We ran TPSS on Al1 Cu1 Ti2 (No. 47) ((001) in-plane biaxial strain of +3%) and found that its density of states within about 0.2 eV of the Fermi level is 0.835 states/eV per atom.

When Ti3Cu4 (I4/mmm) is calculated with MS-B86bl, the density of states within about 0.2 eV of the Fermi level is 0.400 states/eV per atom, the spin polarisation near the Fermi level is -6.25 % and the largest spin moment on one atom is 0.368 μB. In experiments on it, the ordered moment is 0.17 μB (single crystal, for Ti, 5 K, single-crystal neutron diffraction).

When C1 V2 Zr1 (No. 63) ((010) in-plane biaxial strain of +2.4%) is calculated with DFT-LDA, the density of states within about 0.2 eV of the Fermi level is 0.821 states/eV per atom.

When ZrV2N (P4/nmm) is calculated with OFR2, the density of states within about 0.2 eV of the Fermi level is 0.817 states/eV per atom.